Simulation summary

## ordered Hf0.5Zr0.5S1.5Se0.5 [Cm]
rev-vdW-DF2 results
calculated smallest direct gap: 0.678 eV

## Ba2YInAg2S2Se4 [C2/m], +0.75% uniaxial strain along [100]
r2SCAN results
calculated smallest direct gap: 0.952 eV

## O12Sc6W [R-3], pressurized to 1.5 GPa
AK13 results
calculated smallest direct gap: 3.631 eV

## NO2SrTa [Ima2], (001) in-plane biaxial strain of -1.5%
HSE06 results
calculated smallest direct gap: 1.844 eV
energy relative to the unstrained cell: 8.828 meV/atom
mean in-plane stress, positive in tension: -7.052 GPa
expt.: unstrained NO2SrTa (tetragonal perovskite, I4/mcm): band gap = 2.1 eV (powder, diffuse reflectance)

## MgSnF6 [R-3], at 10 GPa
GW (G0W0 from r²SCAN) results
calculated smallest direct gap: 10.01 eV

## Sn2Sc2Te5 [P-3m1]
LAK results
remark: doubtful: the gap is so narrow that the bands may be crossed or inverted
calculated smallest direct gap: 0.494 eV

## CaFO [C2/m]
r²SCAN+rVV10 results
calculated smallest direct gap: 4.603 eV

## C3H9ClSn [P2_1/m], pressurized to 2 GPa
mBJ results
calculated smallest direct gap: 6.418 eV

## Ga2S7Si2 [C2/m]
GW (G0W0 from HSE06) results
calculated smallest direct gap: 2.876 eV

## C6H4Br2O2S [Pc], (001) in-plane biaxial strain of -1%
HSE06+D3(BJ) results
calculated smallest direct gap: 4.158 eV
hole mass (harmonic mean over directions): 3.967 m_e

## ordered PbSn2Se2.5Te0.5 [P3m1]
HSE06 results
calculated smallest direct gap: 0.376 eV

## PbSn3Te4 [Pm-3m]
SCAN results
remark: doubtful: the gap is so narrow that the bands may be crossed or inverted
calculated smallest direct gap: 0.024 eV

## BaLaNO [R3m], -2.4% biaxial strain in the (0001) plane, other dimensions held
HSE06 results
calculated smallest direct gap: 1.690 eV
hole mass (harmonic mean over directions): 0.953 m_e

## anti-K2NiF4-type Bi2Ca4O, under +2.4% shear between [001] and [100]
PBEsol results
calculated smallest direct gap: 1.031 eV

## Ag2MgSiTe4 [I-42m], [110] axis strained uniaxially by -1%
PBEsol results
calculated smallest direct gap: 0.531 eV

## Ba3Mg4Sb6Zn2 [P31m], -2.4% [11-20] uniaxial strain, lateral dimensions fixed
HSE06 results
calculated smallest direct gap: 1.271 eV
hole mass (harmonic mean over directions): 0.215 m_e
energy relative to the unstrained cell: 4.654 meV/atom
uniaxial stress, positive in tension: -1.982 GPa